When rhombohedral zirconium molybdenum carbide (Zr$_{2}$Mo$_{2}$C$_{3}$) [R$\bar{3}$m, No. 166] is calculated with HISS, the V/N is 12.4 A^3/atom.

We ran GGA-PBEsol on orthorhombic niobium vanadium oxide (NbVO$_{5}$) [Pmn2$_{1}$, No. 31] (+0.8% biaxial strain in the (001) plane) and found that its V/N is 13.1 A^3/atom.

When cubic ClO$_{6}$Rb$_{2}$Sc [Fm$\bar{3}$m, No. 225] is calculated with MACE-MPA-0 (machine-learned potential), the V/N is 12.8 A^3/atom.

When cubic Mg$_{2}$Si (+1% biaxial strain in the (110) plane) is calculated with WC, the V/N is 21.5 A^3/atom. Measurements on unstrained Mg2Si (Fm-3m) find a volume of 21.22 Å³/atom (diffraction).

We ran r²SCAN on SnSi5 [Imm2] (-4.5% uniaxial strain along [001]) and found that its V/N is 21.8 A^3/atom.

We ran r²SCAN on cubic Ir-Pd-Cu-Ga compound IrPdCuGa [F$\bar{4}$3m, No. 216] and found that its V/N is 13.5 A^3/atom.

When Ba2HfSe4 [I4/mmm] is calculated with MACE-MPA-0 (machine-learned potential), the V/N is 31.6 A^3/atom.

We ran BEEF-vdW on tetragonal Ti-Cu-Ag compound Ti$_{4}$CuAg [P4/mmm, No. 123] and found that its V/N is 16.5 A^3/atom.

We ran DFT-LDA on orthorhombic barium calcium oxide (BaCa$_{2}$O$_{3}$) [Immm, No. 71] and found that its V/N is 15.4 A^3/atom.

When In3Al2As3Sb2 [R3m] (+1.5% biaxial strain in the (10-10) plane) is calculated with r²SCAN, the V/N is 29.4 A^3/atom.

We ran HSE on CsBiSeTe [R3m] and found that its V/N is 37.5 A^3/atom.

When BP [P63/mmc] is calculated with r²SCAN, the V/N is 10.3 A^3/atom. Experiment gives BP (F-43m) a volume of 11.68 Å³/atom (diffraction).

When monoclinic cadmium tin oxide (Cd$_{2}$SnO$_{4}$) [C2/m, No. 12] is calculated with r2SCAN+D3(BJ)-ATM, the V/N is 13.2 A^3/atom. When Cd2SnO4 (Pbam) is measured, the volume is 12.51 Å³/atom (diffraction).

When rhombohedral platinum telluride (PtTe) [R$\bar{3}$m, No. 166] (+1.2% uniaxial strain along [1-100]) is calculated with rev-vdW-DF2, the V/N is 24.1 A^3/atom. When unstrained PtTe (R-3m) is measured, the volume is 22.65 Å³/atom (diffraction).

We ran GGA-PBEsol on monoclinic BrCa$_{4}$ClH$_{6}$ [C2/m, No. 12] (+1.5% biaxial strain in the (010) plane) and found that its V/N is 14.3 A^3/atom.

When monoclinic Mg-Sc-Pt compound MgScPt [P2$_{1}$/m, No. 11] is calculated with rev-vdW-DF2, the V/N is 18.7 A^3/atom.

We ran GGA-PBEsol on Ga2AlN3 [I-4m2] (at 2.5 GPa) and found that its V/N is 10.9 A^3/atom.

When tetragonal tantalum sulfide (TaS) [I4$_{1}$md, No. 109] is calculated with SCAN+rVV10, the V/N is 15.1 A^3/atom.

When monoclinic Na2CaHfTe4 [#10] ((001) biaxial strain, ε = -1.6%) is calculated with PET-OMAD-S (machine-learned potential), the V/N is 29.1 A^3/atom.

We ran PET-OMat-S (machine-learned potential) on hexagonal potassium copper selenide (KCuSe) [P6$_{3}$/mmc, No. 194] and found that its V/N is 24.7 A^3/atom. Experiment gives it a volume of 24.06 Å³/atom (diffraction).

We ran r2SCAN+D3(BJ)-ATM on orthorhombic zirconium niobium nitride (Zr$_{3}$NbN$_{4}$) [Pmm2, No. 25] and found that its V/N is 11.6 A^3/atom.

When tetragonal lanthanum gold zinc boride (LaAu$_{2}$Zn$_{2}$B) [P4/mmm, No. 123] is calculated with HSE12s, the V/N is 18.4 A^3/atom.

When orthorhombic Y-Au-Ag compound YAuAg [Cmcm, No. 63] is calculated with optB88-vdW, the V/N is 21.6 A^3/atom.

When Li6NO5I [F-43m] is calculated with r²SCAN, the V/N is 10.8 A^3/atom.

When orthorhombic Au-Cu compound AuCu [Pmmn, No. 59] is calculated with vdW-DF3-opt1, the V/N is 14.5 A^3/atom. In the lab, AuCu (P4/mmm) shows a volume of 14.39 Å³/atom (diffraction).

When hexagonal hafnium silicide (HfSi$_{2}$) [P6$_{2}$22, No. 180] is calculated with r2SCAN+rVV10, the V/N is 15.9 A^3/atom. Experiment gives HfSi2 (Cmcm) a volume of 16.23 Å³/atom (diffraction).

When Si3C [P-3m1] (+3% uniaxial strain along [11-20]) is calculated with HSE12s, the V/N is 14.8 A^3/atom.

When SrSnSO6 [P312] is calculated with vdW-DF2, the V/N is 13.8 A^3/atom.

We ran PBEsol+D3(BJ) on monoclinic Br$_{5}$ILi$_{2}$Te [Cm, No. 8] (+2% uniaxial strain along [100]) and found that its V/N is 26.6 A^3/atom.

We ran r²SCAN on ZnBr3 [C2] and found that its V/N is 33.1 A^3/atom.

We ran HSE on rhombohedral cadmium mercury zinc selenide (Cd$_{2}$HgZn$_{2}$Se$_{5}$) [R3m, No. 160] and found that its V/N is 26.7 A^3/atom.

We ran GGA-PBEsol on cubic Zr-Ru-Ir-Al compound ZrRuIrAl [F$\bar{4}$3m, No. 216] and found that its V/N is 15.3 A^3/atom.